crystal  space group  system  functional  remark  result  observed
Sn2Li2AgCsS4  Cm  in the unit cell of CsKLi2Sn2S4  DFT-PBEsol  without LO-TO splitting  top optical phonon 481 cm-1  -
PdLi2O3  C2/m  -  DFT-HSE06  -  calculated smallest direct gap 3.401 eV  band gap 2.29 eV (UV-vis diffuse reflectance)
Bi2PS  R-3m  -  DFT-HSE06  -  energy of formation 0.0 eV/atom  -
AgK2I2Br  Immm  -  PET-OMat-S (machine-learned potential)  -  volume 38 Å³/atom  -
ZnMgK2STe2  Cm  -  DFT-PBEsol  -  energy of formation -1.0 eV/atom  -
GaCuCa2  Fm-3m  -  DFT-r2SCAN  without LO-TO splitting  top optical phonon 204 cm-1  -
Ge3Si2C  P3m1  biaxial ε_∥ = -0.5%, (10-10) plane  DFT-PBEsol  -  volume 18 Å³/atom  -
strontium carbonate  R3m  uniaxial strain ∥ [0001]: -0.75%  DFT-r2SCAN  -  lowest optical phonon at the zone centre (negative if imaginary) 143.2 cm⁻¹  -